(11-20) Al<sub>2</sub>AsP surface (P3m1), d<sub>slab</sub> = 6.0 Å | HSE06@PBE | electron affinity 4.20 eV
GeO<sub>12</sub>Si<sub>2</sub>Sn<sub>3</sub> (P2) | MACE-MPA-0 (machine-learned potential) | volume 15.0 Å³ per atom
(111) face-centered cubic elemental ruthenium surface, d<sub>slab</sub> = 10.9 Å | GGA-PBE | work function 4.96 eV [experiment: Ru (P63/mmc): work function = 4.52 eV (mean of literature values, surface cleanliness less certain)]
Ba2Mg3HfZrCo2 (Pm) | GGA-PBEsol | density of states within about 0.4 eV of the Fermi level 0.860 states/eV per atom
Ga<sub>2</sub>SSe (P3m1), Cd<sub>Ga</sub> (site 4 of 4), substituted fraction x = 1/16 | HSE (remark: doubtful) | net spin moment of the cell 0.500 μB | largest spin moment on one atom 0.077 μB
(110) 3C-gallium monophosphide surface, d<sub>slab</sub> = 9.6 Å | PBE+D4 | ionization potential 5.29 eV [experiment: ionisation energy = 5.95 eV ((110) face)]
(0001) rhombohedral elemental bismuth surface, d<sub>slab</sub> = 15.5 Å | GGA-PBE (remark: doubtful) | density of states within about 0.2 eV of the Fermi level 0.117 states/eV per atom
LiMgAg2 (P4/mmm) | r²SCAN (remark: doubtful: the cell and its end members may not have kept one structure) | energy of mixing from MgAg and LiAg in the Pm-3m structure 6.831 meV/atom
NbO<sub>2</sub>S<sub>2</sub>Ta (Cm) | SevenNet-0 (machine-learned potential) (remark: doubtful: it includes the strain energy of another functional's geometry) | formation energy -1.57 eV per atom
GaInSe<sub>2</sub> (R3m), neutral Va<sub>In</sub>, 28 atoms per supercell | PBE+D3(BJ) | mean outward shift of the defect site's first shell of neighbours -0.087 Å | largest shift of a host atom 0.635 Å
GaInNSb (P3m1) | vdW-DF-C09 | density of states within about 0.2 eV of the Fermi level 0.207 states/eV per atom
carbon (C) (R-3m), nanosheet, 4 ML | LDA | cleavage energy 0.20 J/m²